At the r²SCAN level, Hf4BN2 in Cmcm shows a G of 130 GPa and a Young's modulus of 326 GPa.
According to r²SCAN, Sc<sub>6</sub>CAs<sub>2</sub> in P2<sub>1</sub>/c has a G of 52 GPa and a Young's modulus of 130 GPa.
According to r2SCAN+rVV10, AgZnInTe<sub>3</sub> in Cm has a G of 16 GPa and a Young's modulus of 44 GPa.
At the r2SCAN+U level, GdCuW<sub>2</sub>O<sub>8</sub> in P-1 shows a G of 45 GPa and a Young's modulus of 120 GPa.
At the r²SCAN level, C40 chromium disilicide in P6<sub>2</sub>22 shows a G of 176 GPa and a Young's modulus of 416 GPa. Experimentally, it has a shear modulus of 147 GPa and a Young's modulus of 347 GPa.
According to r2SCAN+rVV10, tricalcium uranate in R-3 has a G of 43 GPa and a Young's modulus of 113 GPa.
According to r2SCAN+rVV10, CaAgBi in P6<sub>3</sub>mc has a G of 28 GPa and a Young's modulus of 72 GPa.
At the r²SCAN level, AgCuCdSiTe4 in I-4 shows a G of 19 GPa and a Young's modulus of 50 GPa.
At the r2SCAN+rVV10 level, YInSe<sub>3</sub> in Pnma shows a G of 33 GPa and a Young's modulus of 84 GPa.
At the r2SCAN+rVV10 level, AgCuHgGeSe<sub>4</sub> in I-4 shows a G of 16 GPa and a Young's modulus of 45 GPa.
According to r2SCAN+D3, Sb2TeSe2 in R-3m has a G of 21 GPa and a Young's modulus of 52 GPa.
At the r²SCAN level, Sc<sub>5</sub>Re<sub>2</sub>C<sub>7</sub> in Cmmm shows a G of 118 GPa and a Young's modulus of 293 GPa.
According to r²SCAN, CsNiI<sub>3</sub> in P6<sub>3</sub>/mmc has a G of 6 GPa and a Young's modulus of 15 GPa.
At the r2SCAN+rVV10 level, PbFCl-type lanthanum sulfofluoride shows a G of 49 GPa and a Young's modulus of 127 GPa.
According to r2SCAN+rVV10, La<sub>5</sub>Sn<sub>3</sub> in P6<sub>3</sub>/mcm has a G of 27 GPa and a Young's modulus of 70 GPa.
According to r²SCAN, silver pyrotungstate in P-1 has a G of 24 GPa and a Young's modulus of 65 GPa.
At the r²SCAN level, Ba2EuNbO6 in C2/m shows a G of 47 GPa and a Young's modulus of 127 GPa.
At the r²SCAN level, cesium ruthenate(VI) in Pnma shows a G of 10 GPa and a Young's modulus of 26 GPa.
According to GGA-PBEsol, Ti<sub>10</sub>Ga<sub>3</sub>Sb<sub>3</sub> in Fmm2 has a G of 72 GPa and a Young's modulus of 183 GPa.
According to r2SCAN+rVV10, CePa<sub>2</sub>O<sub>7</sub> in Immm has a G of 85 GPa and a Young's modulus of 228 GPa.
At the r²SCAN level, Y2FeC2 in C2/m shows a G of 56 GPa and a Young's modulus of 142 GPa.
According to GGA-PBEsol, La<sub>7</sub>Ni<sub>3</sub> in P6<sub>3</sub>mc has a G of 12 GPa and a Young's modulus of 33 GPa.
At the r²SCAN level, Ta<sub>6</sub>Nb<sub>5</sub>Rh in Immm shows a G of 56 GPa and a Young's modulus of 155 GPa.
According to r2SCAN+rVV10, Sb<sub>2</sub>OSe<sub>2</sub> in C2/m has a G of 20 GPa and a Young's modulus of 49 GPa.
According to r²SCAN, spinel CuCrTiS<sub>4</sub> in Imma has a G of 43 GPa and a Young's modulus of 112 GPa.
At the r²SCAN level, Mg<sub>2</sub>Cu<sub>3</sub>Zn in R-3m shows a G of 44 GPa and a Young's modulus of 116 GPa.
At the r2SCAN+U level, Ni<sub>2</sub>Te<sub>3</sub>O<sub>8</sub> in C2/c shows a G of 38 GPa and a Young's modulus of 94 GPa.
According to r2SCAN+rVV10, HgBiSb in R3m has a G of 10 GPa and a Young's modulus of 26 GPa.
According to r²SCAN, Sc<sub>4</sub>Ga<sub>2</sub>O in Fd-3m has a G of 51 GPa and a Young's modulus of 131 GPa.
At the r²SCAN level, iron mononitride in F-43m shows a G of 61 GPa and a Young's modulus of 163 GPa.
At the r2SCAN+rVV10 level, forsterite (dimagnesium silicate) shows a G of 86 GPa and a Young's modulus of 212 GPa. Measurements on it find a shear modulus of 81.6 GPa (300 K, isotropic average) and a Young's modulus of 198 GPa (296 K, from the bulk modulus and Poisson's ratio measured by Chung).
According to r²SCAN, Nb<sub>3</sub>BeC in Cmcm has a G of 127 GPa and a Young's modulus of 316 GPa.